* SnZrNi<sub>2</sub> (space group Fm-3m, #225): vdW-DF3-opt2 formation energy per atom -0.5 eV/atom
* orthorhombic BaCO<sub>3</sub> (space group Pnma, #62): revPBE+D3 atomic volume 16 Å3/atom [experimental value: volume = 15.19 Å³/atom (diffraction)]
* PbPt (space group P6<sub>3</sub>/mmc, #194): r²SCAN+rVV10 atomic volume 22 Å3/atom [experimental value: volume = 21.49 Å³/atom (diffraction)]
* AlZr<sub>3</sub> (space group Pm-3m, #221): r²SCAN+D4 formation energy per atom -0.3 eV/atom
* zinc-blende AlP (space group F-43m, #216): revTPSS v<sub>L</sub> 8.00 km/s, transverse sound velocity 4.49 km/s, T<sub>Debye</sub> 539 K [experimental value: Debye temperature = 687 K (300 K)]
* Mg7Si4O14(OH)2 (space group C2): rVV10 formation energy per atom -2.8 eV/atom
* B2 CsI: PBE atomic volume 51 Å3/atom [experimental value: volume = 47.62 Å³/atom (diffraction)]
* LiMnPO4 (space group Pnma): B3LYP atomic volume 11 Å3/atom [experimental value: volume = 10.81 Å³/atom (diffraction)]
* geikielite (TiMgO<sub>3</sub>) (space group R-3, #148): PET-OMat (a learned potential that was trained on PBE), at its own relaxed structure and not DFT's atomic volume 11 Å3/atom [experimental value: volume = 10.26 Å³/atom (diffraction)]
* TaCl<sub>4</sub> (space group C2/m, #12): PBEsol lattice parameter a 12.389 Å, cell length b 6.721 Å, c 8.530 Å, unit cell parameter beta 130.98 ° [experimental value: a = 11.898, b = 6.775, c = 8.145 Å (diffraction cell quoted from ICSD 402406, on the paper's own axes)]
* MgCu2-type Al<sub>2</sub>Ca: r²SCANh atomic volume 21 Å3/atom [experimental value: volume = 21.49 Å³/atom (diffraction)]
* tetragonal spinel Mn<sub>3</sub>O<sub>4</sub>: r²SCAN (remark: with HSE06's ε∞) highest zone-centre mode frequency (LO/TO splitting included) 708 1/cm